formula, symmetry, system, functional, remark, result, experimental value
Cs2MgHg2Te4, Ibam, -, r2SCAN+rVV10, -, net magnetic moment μ 0.00 Bohr magnetons per atom, -
SrNi3Sb3, R-3c, -, r²SCAN, -, mean atomic volume 21.2 Å3/atom, -
CaAgI3, R-3, -, "Meep, on r2SCAN with the gap of HSE06", -, ER of the wire-grid polarizer (WGP) at 193 nm 35.8 dB; TM transmittance of the wire-grid polarizer at 193 nm 26 %, -
BaBeTe2, C2/c, -, r²SCAN, -, density ρ 5.21 g/cm³; cohesive energy 3.76 eV per atom, -
LiAl2AsS2, I-4m2, -, r²SCAN, -, density ρ 2.67 g/cm³; energy above the lowest-energy combination of other phases 47 meV per atom; cohesive energy 4.07 eV per atom, -
Li3BO, Immm, -, r²SCAN, -, density ρ 1.55 g/cm³; energy above the lowest-energy combination of other phases 138 meV per atom; cohesive energy 3.90 eV per atom; N(E_F) 0.06 per eV per atom, -
Mg2PtSi, P63/mmc, -, HSE06+D3, -, formation energy from the elements -0.74 eV per atom, -
GeSi2P4, I-42m, -, r²SCAN, -, bulk elastic modulus 66 GPa, -
KInSe, Pmn21, -, "at 0 K, r2SCAN+rVV10", -, largest component of the clamped Pockels tensor 9.43 pm/V; maximum n³r (clamped) 182.5 pm/V; constant-strain n³r normalised by the permittivity along the field for the most favourable direction 13.09 pm/V, -
Ba2PbInO6, C2/m, -, r2SCAN+rVV10, -, ΔR between polarizations at 555 nm 3 points, -
Ba3Be4Si4B4O21, Pmn21, -, r²SCAN, -, density ρ 4.10 g/cm³; cohesive energy 6.47 eV per atom, -
MoRuB4, P-6m2, -, r²SCAN, -, formation energy from the elements -0.32 eV per atom, -
SrLaGa3O7, Cmm2, -, r²SCAN, -, density ρ 5.26 g/cm³; energy above the lowest-energy combination of other phases -13 meV per atom; cohesive energy 5.53 eV per atom, "SrLaGa3O7 (P-421m): density 5.25 g/cm³ (single crystal, 298 K, approximate, pink Er-doped crystal, specific gravity)"
CuMg5O6, C2, -, r2SCAN+U, the magnetic order is undecided, largest site-resolved magnetic moment 0.66 μ_B; net magnetization 0.03 T; energy gain of the FM state over the most stable alternative spin configuration -29 meV per magnetic atom, -
YCu3Ga2, P6/mmm, -, "r2SCAN, for the best-conducting or the mean polarisation", above a zero of ε1 at 2.68 eV that is too damped to count, energy ħω_pl of the lowest plasma resonance (highest-conductivity or mean polarisation) 14.19 eV, -
wurtzite GaAs, -, "temperature: 300, bands: hse06, carriers: electrons, doping: 18", "AMSET (r2SCAN's bands fitted to HSE06's, without spin-orbit coupling)", -, AMSET Seebeck coefficient at room temperature and an electron concentration of 10¹⁸ cm⁻³ -203 uV/K; maximum n-type power factor at room temperature (AMSET) 23.3 μW/(cm K²); maximum n-type power factor along the best axis at room temperature (AMSET) 30.6 μW/(cm K²); AMSET n-type PF_best/PF_worst at room temperature and the optimal doping for the best axis 3.3; peak n-type ZT at room temperature with an assumed lattice thermal conductivity 0.35, -
RbLaCu4O8, Pban, -, HSE06, -, mean atomic volume 14.9 Å3/atom, -
In3AsSe3, Cm, -, r2SCAN+rVV10, -, total (electronic + ionic) dielectric constant 13.3, -
hexagonal NiSe (20-23), -, -, r²SCAN, -, surface energy per unit area 0.69 J/m^2, -
Mg2MnF6, P42/mnm, -, r2SCAN+U, -, formation energy from the elements -3.54 eV per atom, -
K3TaO4, P2/c, -, HSE06, -, calculated E_g^dir 5.58 eV, -
Ba4Bi2S, Pbam, -, r2SCAN+rVV10, -, bulk elastic modulus 28 GPa, -
Hf16N15, Im-3m, -, r²SCAN, -, "avg. imaginary dielectric constant from band-to-band transitions (800–2500 nm) 53.7; volume-normalized absorption cross-section of a small spherical particle in water, averaged over λ = 700–1350 nm 2.5 μm² per μm³; volume-normalized absorption cross-section of a small spherical particle in water, averaged over λ = 400–700 nm 33.7 μm² per μm³", -
LiY2Mg2AlB12 (1 0 1), Pnma, -, r²SCAN, -, work function Φ 3.69 eV, -
InGa2N3, Cc, -, r2SCANh, -, clamped-ion dielectric permittivity ε(∞) 5.81; minimum optical phonon frequency at q = 0 88 1/cm; wavenumber of the highest vibrational mode at the Brillouin zone center with TO–LO splitting 717 1/cm, "InGa2N3 (alloy, P63mc): electronic permittivity 5.48 (film, NIR-UV spectroscopic ellipsometry)"
B2 W0.5Mo0.5 (2 2 1), Pm-3m, -, r²SCAN, -, surface energy per unit area 3.57 J/m^2, -
Sr2HfO4 (1 0 0), P42/ncm, -, r²SCAN, -, surface energy per unit area 1.13 J/m^2, -
PrTiN2, Pnma, -, r²SCAN, 4f moments left out, net magnetic moment μ 0.00 Bohr magnetons per atom, -
BiCl3, R-3c, -, HSE06, -, calculated E_g^dir 3.03 eV, -
BaGe2As2, P42mc, "temperature: 300, bands: hse06, carriers: holes, doping: 19", phonons at Γ and the response to a field (r2SCAN), -, static dielectric constant used in AMSET 19.8; effective polar-mode energy E_po 16 meV, -
Ca2CdSb2, Pm, -, HSE06, -, calculated E_g^dir 0.49 eV, -
MgCdInAsSe2 (11-23), R3m, -, r²SCAN, -, surface energy per unit area 0.49 J/m^2, -